First-principles data

1. Zr5WZn2 [I4/mmm], -2% biaxial strain in the (110) plane: PBEsol mean atomic volume 18.6 Å³ per atom
2. cubic InPd [Pm-3m], under biaxial strain of +1.2% in the (110) plane: GAM mean atomic volume 18.8 Å³ per atom
3. post-perovskite MgGeO3 [Cmcm], -0.5% biaxial strain in the (001) plane: PET-OMAD-S (machine-learned potential) mean atomic volume 9.1 Å³ per atom [experiment: unstrained MgGeO3 (C2/c): volume 10.88 Å³/atom (293 K, diffraction)]
4. MgCoNi3O8 [R-3m], -1.5% biaxial strain in the (11-20) plane: PBEsol mean atomic volume 9.8 Å³ per atom
5. tetragonal Mn3Hf5 [P4/mmm]: PET-OMat-S (machine-learned potential) mean atomic volume 17.4 Å³ per atom
6. orthorhombic Ru2PuSi2 [Fmmm], under biaxial strain of +2.4% in the (001) plane: r2SCAN (remark: not the ground state; doubtful: the cell isn't fully relaxed) mean atomic volume 17.3 Å³ per atom
7. tetragonal Al2GeS [I-42d], P = 2 GPa: MACE-MPA-0 (machine-learned potential) mean atomic volume 21.7 Å³ per atom
8. tetragonal Mo4Ru3 [I4/mmm]: r2SCAN+D3(BJ)-ATM+SOC mean atomic volume 14.9 Å³ per atom
9. monoclinic CoRh2 [C2/m], -0.75% strain applied along the [010] axis: MACE-MPA-0 (machine-learned potential) mean atomic volume 13.2 Å³ per atom
10. trigonal MgEu2H6 [P-3m1]: r2SCAN mean atomic volume 11.2 Å³ per atom
11. tetragonal In5Ni [I4/mcm]: r2SCAN mean atomic volume 22.2 Å³ per atom
12. rhombohedral CdSe [R3m]: r2SCAN mean atomic volume 28.9 Å³ per atom [experiment: CdSe (P63mc): volume 28.05 Å³/atom (diffraction)]
13. Nb5WCo4 [P4/mmm]: HISS mean atomic volume 14.4 Å³ per atom
14. orthorhombic Pd6CrW [Pmm2]: PET-OMat-S (machine-learned potential) mean atomic volume 14.8 Å³ per atom
15. Ruddlesden–Popper Ti2Sr3O7, under biaxial strain of +1.5% in the (100) plane: PBEsol mean atomic volume 13.1 Å³ per atom [experiment: unstrained Ti2Sr3O7 (I4/mmm): volume 12.92 Å³/atom (diffraction)]
16. Ta5W3 [P4/mmm]: PET-OMAD-S (machine-learned potential) mean atomic volume 16.8 Å³ per atom
17. trigonal ordered V3Te0.5Se0.5 [P3]: PET-OMAD-S (machine-learned potential) mean atomic volume 13.5 Å³ per atom
18. cubic Mg2Pd6B [Fm-3m]: PBEsol mean atomic volume 14.3 Å³ per atom
19. tetragonal Ti4CuNi2Pt [P4mm]: PBEsol mean atomic volume 13.7 Å³ per atom
20. B5N4P [I-4m2]: vdW-DF2 mean atomic volume 7.2 Å³ per atom
21. monoclinic C8H4N2Se2 [P21/c], P = 1.5 GPa: HSE06+D3 mean atomic volume 11.6 Å³ per atom
22. orthorhombic FeCe2Ge4 [Amm2], +1% strain applied along the [100] axis: MACE-MPA-0 (machine-learned potential) mean atomic volume 20.5 Å³ per atom
23. cubic PtNi3Rh4Ge4 [P-43m], P = 12 GPa: r2SCAN mean atomic volume 14.0 Å³ per atom
24. tetragonal NbCrCN [P4/mmm]: SevenNet-l3i5 (machine-learned potential) mean atomic volume 10.2 Å³ per atom
25. tetragonal MoTaN [P4/nmm], P = 1.5 GPa: BEEF-vdW mean atomic volume 12.5 Å³ per atom [experiment: MoTaN (P4/nmm) at ambient pressure: volume 12.34 Å³/atom (diffraction)]
26. 1T-CrTe2: LDA mean atomic volume 23.2 Å³ per atom
27. monoclinic Pb5Se5O [C2/m]: MACE-MPA-0 (machine-learned potential) mean atomic volume 28.9 Å³ per atom
28. hexagonal SnTi2 [P63/mmc], +1.5% strain applied along the [11-20] axis: PET-MAD-S 1.6 (machine-learned potential) mean atomic volume 18.3 Å³ per atom [experiment: unstrained SnTi2 (P63/mmc): volume 17.81 Å³/atom (diffraction)]
29. BaGaGeF [P4/nmm]: SG4 mean atomic volume 21.3 Å³ per atom
30. tetragonal Sc5Sb4Te [I4/m]: PBEsol mean atomic volume 24.4 Å³ per atom
31. monoclinic GaSbSe [Cm]: rev-vdW-DF2 mean atomic volume 29.6 Å³ per atom
32. YRh4Si6 [I-42m]: r2SCAN mean atomic volume 16.1 Å³ per atom